Computed values

When In4GaN5 in I-4 is calculated with HISS, the computed energy gap is 1.7 eV. Experimentally, Ga0.2In0.8N (alloy, P63mc) has a band gap of 0.98 eV (film, 10 K, photoluminescence).
We ran HSE06+D3(BJ) on C18H15IF3NO in #1 and found that its computed energy gap is 4.5 eV.